First-principles data

| Crystal | Space group | System | Theory | Remark | Result | experiment |
|---|---|---|---|---|---|---|
| tetragonal Ti2WCu | P4/mmm | - | DFT (LDA) | without LO-TO splitting | highest-frequency Γ mode without LO–TO splitting 310 1/cm | - |
| orthorhombic ordered GaP0.8Sb0.2 | Imm2 | +0.5% biaxial strain in the (100) plane | DFT-r2SCAN | without LO-TO splitting | highest-frequency Γ mode without LO–TO splitting 376 1/cm | - |
| RbBe2F5 | C2 | - | DFT-PBEsol | - | atomic volume 14.4 Å^3/atom | RbBe2F5 (P1): volume 14.31 Å³/atom (diffraction) |
| cubic LiHfPtAl | F-43m | - | DFT-HSE06 | - | calculated Eg^dir 2.583 eV | - |
| monoclinic HSbS2 | C2/m | - | MACE-MPA-0+D3(BJ) (machine-learned potential) | - | atomic volume 21.5 Å^3/atom | - |
| monoclinic PtCl3I | C2/m | +1.2% biaxial strain in the (001) plane | PET-MAD-S 1.6+D3(BJ) (machine-learned potential) | doubtful | strain energy per atom 1.093 meV/atom; ⟨σ∥⟩ (tension positive) 0.601 GPa | - |
| AgCu2I4 | P-42m | -1.2% biaxial strain in the (001) plane | DFT-r2SCAN | - | a-axis lattice constant 5.915 Å; c-axis length 6.471 Å; crystallographic density Dx 5.446 g/cm3; average nearest-neighbour interatomic distance 2.616 Å; min. Ag–1NN distance 2.792 Å; maximum distance from Ag to its first-shell neighbors 2.792 Å | - |
| rhombohedral Ga7P5As2 | R3m | - | PET-OMat-S (machine-learned potential) | - | lowest ω_opt(Γ) (< 0 if imaginary) 39.91 1/cm; average lattice thermal conductivity at room temperature 29.48 W/(m·K); phonon thermal conductivity κph in the plane normal to c at room temperature 34.13 W/(m·K); c-axis component of the lattice thermal conductivity tensor at room temperature 20.20 W/(m·K); average lattice thermal conductivity of the isotopically pure crystal at room temperature 30.53 W/(m·K) | - |
| rhombohedral CaIn2TiO6 | R3 | at 3 GPa | DFT-r2SCAN | - | lowest ω_opt(Γ) (< 0 if imaginary) 131.9 1/cm; average high-frequency dielectric constant 4.528; polarization-averaged long-wavelength refractive index 2.128; birefringence (ne − no) -0.081 | - |
| cubic NaAgSe | F-43m | - | DFT-HSE06 | - | atomic volume 23.2 Å^3/atom | - |
| triclinic ordered SnSSe0.5Te0.5 | P1 | - | DFT (LDA) | - | density of electronic states g(E) within roughly 0.4 eV on either side of the Fermi level 0.197 states/eV per atom | - |
| Ba2N | P4/nmm | - | DFT-HSE06 | - | atomic volume 45.4 Å^3/atom | Ba2N (R-3m): volume 35.03 Å³/atom (293 K, diffraction) |
| Ni2In3 | P-3m1 | - | MACE-MPA-0 (machine-learned potential) | - | atomic volume 18.3 Å^3/atom | volume 17.65 Å³/atom (diffraction) |
| tetragonal ordered CoNiGe0.5Si0.5 | P4mm | on the lattice of Pd2Ni2GeSi | LAK | - | density of electronic states g(E) within roughly 0.2 eV on either side of the Fermi level 0.319 states/eV per atom; spin polarization near the Fermi level -17.48 %; largest atomic spin magnetic moment 1.433 μ_B | - |
| Sn3S2Te | P-3m1 | - | PET-MAD-S 1.6 (machine-learned potential) | - | atomic volume 27.2 Å^3/atom | - |
| tetragonal CaMg2NP | P4/mmm | - | MN15 | - | calculated bandgap energy 2.64 eV | - |